Ni4Ru3Al (Pmmm) by r2SCAN -> volume 12.0 Å³ per atom
Sc5Bi4Te (I4/mmm) by SevenNet-0 (machine-learned potential) (remark: without LO-TO splitting) -> highest zone-center phonon 179 cm⁻¹
CoZrO3 (R-3) by PBEsol+DMFT -> calculated band gap 3.64 eV
LiHf2N3 (P-3m1) by PBEsol -> formation energy -1.68 eV per atom
Hf3Fe2Ni (I4/mmm), I4/mmm configuration, 56% heteroatomic pairs by HSE06 (remark: doubtful: it includes the strain energy of another functional's geometry) -> energy relative to the P4/mmm order 4.582 meV/atom
C4H5F3O3 (P-1), at 4.5 GPa by PET-OMat-S+D3(BJ) (machine-learned potential) -> volume 8.2 Å³ per atom; vs measured: C4H5F3O3 (P-1) at ambient pressure: volume 9.98 Å³/atom (100 K, diffraction)
HgN3 (P21/c), at 1.5 GPa by HSE06+D3 -> calculated band gap 3.25 eV
Hg5ZnSe5Te (P3) by PET-OMat-S (machine-learned potential) -> shear modulus (Hill average) 14.33 GPa, Young's modulus (Hill average) 38.54 GPa, elastic constant C11 60.51 GPa, elastic constant C12 35.35 GPa, elastic constant C13 26.59 GPa, elastic constant C33 75.22 GPa
Ca3Cu3Ga6Sn2Si (C2), at 3 GPa by r2SCAN -> volume 18.8 Å³ per atom
NiF3 (R-3) by r2SCAN -> volume 10.6 Å³ per atom
Ti5Ru3 (Im-3m) by mBEEF -> formation energy -0.63 eV per atom
Ti2Mn2Pd2AlGe (P-4m2) by PBEsol -> volume 13.4 Å³ per atom
CeCoSb2 (P4/nmm), biaxially strained by -1.6% in the (110) plane by PET-OMat-S (machine-learned potential) -> volume 22.3 Å³ per atom
CoPt2Cu2Al (Fmm2) by PBEsol -> density of states within about 0.2 eV of the Fermi level 0.854 states/eV per atom, spin polarisation near the Fermi level -31.98 %, largest spin moment on one atom 1.169 μB
ordered In0.625Ga0.375P0.5As0.5 (Cm) by HSE06 -> volume 24.8 Å³ per atom
Cr2CoGe (F-43m) by LDA (remark: doubtful) -> formation energy -0.02 eV per atom